DFT results

LuMnNi4In2 intermetallic [R-3m] ((0001) plane strained biaxially by +1.6%) was studied in PBE, where its cell length a equals 4.472 Å, its lattice parameter c equals 21.58 Å, its crystal density equals 9.252 g/cm³, its mean nearest-neighbour (NN) spacing equals 2.595 Å, its minimum first-shell distance around Ni equals 2.533 Å and its longest center-to-vertex distance in the Ni coordination polyhedron equals 3.095 Å.
Within PBE, CdSrPCl [Pmm2] (lattice fixed to that of CaCdPCl) is found to have a density of states N(E) averaged over approximately EF ± 0.2 eV of 0.087 states/eV per atom, an isotropic shear modulus μ (Hill approximation) of 16.33 GPa, a Hill Young's modulus EH of 44.49 GPa, an isotropic Poisson ratio (VRH) of 0.363, a polycrystalline longitudinal sound velocity of 4.080 km s⁻¹ and a transverse acoustic velocity vT in polycrystalline form of 1.895 km s⁻¹.
Within PBEsol, potassium mercury oxide (K2HgO2) [I4/mmm] (-1% uniaxial deformation along [110]) is found to have a mean strain normal to the load axis of 0.158 %.
Within PET-OMat-S (machine-learned potential), ScAuGe [F-43m] is found to have a cell volume per atom of 20.7 Å³ per atom. When ScAuGe (P63mc) is measured, the volume is 18.34 Å³/atom (diffraction).